According to r2SCAN meta-GGA, BST50 (BaSrTi₂O₆) (space group P4/mmm) (periodic 2/2 multilayer) has a volume of 12.4 Å³/atom.
At the WC level, HfZrCN (space group C2/m) (periodic 1/1 multilayer) shows a volume of 12.2 Å³/atom.
At the PET-OMAD-S (machine-learned potential) level, AlGaN₂ (space group P4̄m2) (periodic 2/2 multilayer) shows a volume of 10.9 Å³/atom.
According to SevenNet-0 (machine-learned potential), MgZnCd2O4 (space group P-4m2) (2 + 2 superlattice) has a volume of 14.6 Å³/atom.
At the MACE-MPA-0 (machine-learned potential) level, cubic silver tantalate shows a volume of 12.9 Å³/atom. When AgTaO3 (R3c) is measured, the volume is 12.10 Å³/atom (diffraction).
According to DFT (PBE), zinc-blende GaP (space group F-43m) has a volume of 20.8 Å³/atom. Experimentally, it has a volume of 20.24 Å³/atom (diffraction).
According to DFT (PBEsol), Mg3Zn3S2Se4 (space group Pmn21) (2 + 2 superlattice) has a volume of 23.0 Å³/atom.
At the DFT (PBEsol) level, Mo₂As₂O (space group R3̄m) shows a volume of 19.5 Å³/atom.
At the PBE+D3(BJ) level, Li₂CuHgSb₂ (space group P3m1) (periodic 3/3 multilayer) shows a volume of 20.6 Å³/atom.
At the PET-MAD-S 1.6+D3(BJ) (machine-learned potential) level, Sc₄AlGaN₆ (space group Pmmn) (periodic 2/2 multilayer) shows a volume of 10.4 Å³/atom.
According to DFT (PBEsol), HfTiH₄ (space group P4/nmm) (periodic 2/2 multilayer) has a volume of 7.7 Å³/atom.
According to PBE+D3(BJ), HfZrS2TeSe (space group Pm) (2 + 2 superlattice) has a volume of 24.6 Å³/atom.